1. Tb5MnBi3 (P63/mcm): PBE a-axis length 9.403 Å, lattice constant c 6.455 Å
2. InAlO3 (R3): SevenNet-0 (machine-learned potential) volume per atom 11.2 A^3/atom
3. ordered Cd2MnSe1.5Te1.5 (Pm), biaxially strained by -3.6% in the (001) plane, cell otherwise fixed: HSE06 largest atomic spin magnetic moment 4.474 μB
4. ScAlO3 (I4/mcm): LDA (remark: doubtful: it includes the strain energy of another functional's geometry) formation energy -3.54 eV/atom
5. willemite-II Si3N4, (111) plane strained biaxially by -1.5%: GFN1-xTB (tight binding) volume per atom 10.2 A^3/atom [expt.: unstrained Si3N4 (P63/m): volume = 10.39 Å³/atom (150 K, diffraction)]
6. α-RhBi2: LAK average DOS within approximately ±0.4 eV of the Fermi level 0.290 states/eV per atom
7. Ti3Nb3Ga2 (Pmm2): WC (remark: doubtful: it includes the strain energy of another functional's geometry) formation energy -0.28 eV/atom
8. Zn2Hg2S3Se (Pmm2), +1.6% uniaxial strain along [100]: HSE06@PBE calculated energy gap 1.15 eV
9. Si2GeN4 (P1), +1% strain along the [010] axis, no transverse cell relaxation: r2SCAN (remark: without LO-TO splitting) highest Γ-point phonon frequency 1015 cm^-1
10. fluorite-type RuO2: LAK (remark: doubtful: it includes the strain energy of another functional's geometry) formation energy -1.19 eV/atom [expt.: RuO2 (P42/mnm): formation enthalpy = -72.8 kcal/mol (298 K)]
11. In3AlGa2P3As3 (P31c): r2SCAN hole effective mass (harmonic mean over directions) 0.185 m_0, energy measured from that of the P31m ordering with an unlike-pair fraction of 67% -0.072 meV/atom
12. PtNiSi2 (Pmc2_1): PBEsol a-axis length 3.449 Å, lattice parameter b 5.780 Å, lattice constant c 5.346 Å, mass per unit volume 9.659 g cm⁻³, average nearest-neighbor distance 2.317 Å, shortest Si nearest-neighbour distance 2.295 Å
13. ordered ZnSe0.5Te0.5 (P3m1), [1-100]–[0001] shear strain: +3%: PBEsol softest optical mode frequency at q = 0 (negative if unstable) 41.09 cm^-1
14. ordered MgGe0.5Si0.5N2 (Pc), -0.75% axial strain in the [001] direction: SevenNet-l3i5 (machine-learned potential) strain energy per atom 0.431 meV/atom, uniaxial stress σ (positive in tension) -1.597 GPa
15. Ge3C (P-4m2): PET-MAD-S 1.6 (machine-learned potential) GH 61.04 GPa, VRH-averaged elastic modulus E 153.0 GPa, elastic stiffness constant C11 176.5 GPa, elastic stiffness constant C12 54.72 GPa, elastic stiffness constant C13 71.98 GPa, elastic stiffness constant C33 180.7 GPa
16. ordered Ta1.5Nb0.5O5 (Pm), at p = 10 GPa: HSE06@PBE calculated min. direct gap 4.560 eV
17. SnReSe4 (P2/m): rev-vdW-DF2 magnetic moment 0.14 μB per atom
18. CsMnP3O9 (P-6c2): PBE+U formation energy -2.65 eV/atom
19. zinc-blende Si0.5Sn0.5: GFN1-xTB (tight binding) relative energy vs. the Pm polymorph 177.8 meV/atom
20. LaCu2AlO4 (C2/m), at p = 2.5 GPa: PBEsol volume per atom 13.4 A^3/atom
21. MoReS4 (P-6m2): LDA (remark: doubtful: it includes the strain energy of another functional's geometry) formation energy -0.72 eV/atom
22. Rb4SrMn3F12 (R-3m): r2SCAN magnetic moment 0.25 μB per atom
23. La3AlO6 (Pm): LAK (remark: doubtful: it includes the strain energy of another functional's geometry) formation energy -3.59 eV/atom
24. LaBiAl2O6 (P4/nbm): WC calculated energy gap 2.93 eV
25. MgZn2Te3 (P-4m2), [100]–[001] shear strain: +4.5%: PBEsol hole effective mass (harmonic mean over directions) 0.276 m_0, strain energy per atom 4.227 meV/atom, shear stress component 1.014 GPa
26. Zn2SnGeO6 (R3), +0.75% biaxial strain in the (0001) plane: PBE average electron effective mass 0.19 m_0
27. Hf2TiSe4Te2 (P3m1), (0001) plane strained biaxially by +2.4%: PBE+D3(BJ) volume per atom 25.4 A^3/atom
28. CdS (P6_3mc), at p = 0.5 GPa: PBE calculated min. direct gap 1.055 eV [expt.: CdS (sphalerite, F-43m) at ambient pressure: band gap = 2.42 eV (298 K)]
29. WCu (P4/nmm): PET-OMat-S (machine-learned potential) softest optical mode frequency at q = 0 (negative if unstable) 21.96 cm^-1
30. VN (P6_3/mmc), initially P63/mmc: PBE volume per atom 8.7 A^3/atom [expt.: VN (Fm-3m): volume = 8.79 Å³/atom (diffraction)]
31. Na3Cu5O4 (Cm), (001) plane strained biaxially by -1.6%: PBEsol longest O–X distance (X = first-shell neighbor) 1.856 Å
32. ZrVC2 (P4/mmm), (001) plane strained biaxially by +3%: r2SCAN calculated energy gap 0.00 eV